Simulation summary

1. monoclinic Na2CoSe2O8 [C2/c]: PBE+U maximum local spin moment 2.760 μB
2. CdCoBr4, sheet, +2% biaxial strain in its plane: DFT-HSE06 maximum local spin moment 2.702 μB
3. CuZr [Pm-3m]: DFT-HSE06 (remark: doubtful) maximum local spin moment 0.402 μB
4. LaGd3O4Cl4 [Amm2]: PBE+U maximum local spin moment 6.840 μB
5. tetragonal TiTa4Ni3 [I4/mcm]: DFT-PBE maximum local spin moment 0.000 μB
6. MnP-type FeP [Pnma]: DFT-PBE maximum local spin moment 0.678 μB [experiment: ordered moment 0.37 μB (for Fe, 4.2 K, Fe II site)]
7. monoclinic Cr4GeO8 [C2/m]: PBE+U maximum local spin moment 2.980 μB
8. tetragonal Ni4Co4CN [P4/mmm]: DFT-PBEsol (remark: doubtful) maximum local spin moment 1.976 μB
9. rhombohedral Mn3TeO6 [R-3], (11-20)-plane biaxial strain: -2.25%: mBJ (remark: not the ground state) maximum local spin moment 4.552 μB
10. KCoAs3O9 [Cc]: PBE+U maximum local spin moment 2.750 μB
11. Ba2OsGaO6 [Fm-3m]: DFT (LDA) (remark: not the ground state) maximum local spin moment 1.550 μB
12. orthorhombic CeAu4Si2 [Cmmm], (100)-plane biaxial strain: +1.5%: DFT-PBE maximum local spin moment 0.662 μB, strain energy per atom 4.519 meV per atom, avg. in-plane stress (+ = tension) 2.440 GPa
13. rhombohedral Cs2SrCo2F8 [R-3m]: DFT-r2SCAN maximum local spin moment 2.700 μB
14. orthorhombic Lu2Ni3Ge5 [Ibam]: DFT-PBE maximum local spin moment 0.000 μB
15. cubic Zr3CoAl2B [Fd-3m]: DFT-PBE maximum local spin moment 0.000 μB
16. tetragonal Co4Cr4Ge7 [I4/mmm]: DFT-PBE maximum local spin moment 2.620 μB
17. tetragonal EuNi2As2 [I4/mmm], (001)-plane biaxial strain: -1.6%: DFT-PBE maximum local spin moment 6.468 μB, strain energy per atom 3.948 meV per atom, avg. in-plane stress (+ = tension) -2.205 GPa
18. VPtSe2Te2 [P2/m]: HSEsol maximum local spin moment 1.887 μB
19. trigonal VMoSTe3 [P3m1]: DFT-r2SCAN maximum local spin moment 1.188 μB
20. tetragonal MgVPI [P4/mmm]: DFT-r2SCAN maximum local spin moment 2.655 μB
21. hexagonal Gd2O3: RPBE maximum local spin moment 6.904 μB
22. trigonal Mn2Pd3Sn [P-3m1]: DFT-PBE maximum local spin moment 4.000 μB
23. La5Co4HgGa15 [I4mm]: DFT-PBE maximum local spin moment 0.000 μB
24. rhombohedral RbMnVO4 [R-3]: PBE+U maximum local spin moment 4.570 μB
25. Na2CuF4 [P21/c], +1% uniaxial strain along [010]: DFT-PBE maximum local spin moment 0.710 μB, strain energy per atom 0.079 meV per atom, σ (uniaxial, tension positive) 0.402 GPa
26. orthorhombic Sr2LaNi3O7 [Pmm2]: PBE+U maximum local spin moment 1.670 μB
27. 2H-BaMnO3 [P63/mmc]: LDA+U (remark: not the ground state) maximum local spin moment 2.951 μB [experiment: ordered moment 1.31 μB (for Mn, 1.7 K, neutron powder diffraction)]
28. VS2, sheet: DFT (LDA) (remark: doubtful: the smearing may have much effect on the result) maximum local spin moment 0.001 μB
29. monoclinic Li4MnCo3O8 [P2/m]: DFT-HSE06 maximum local spin moment 2.705 μB
30. tetragonal Nb4VN5 [I4/mmm]: DFT-PBE (remark: doubtful) maximum local spin moment 1.031 μB
31. FeOCl [P2/c], +1% uniaxial strain along [100], other dimensions held: DFT (LDA) maximum local spin moment 3.782 μB
32. K4Mn2Pt7 [C2/m]: DFT-PBE maximum local spin moment 3.280 μB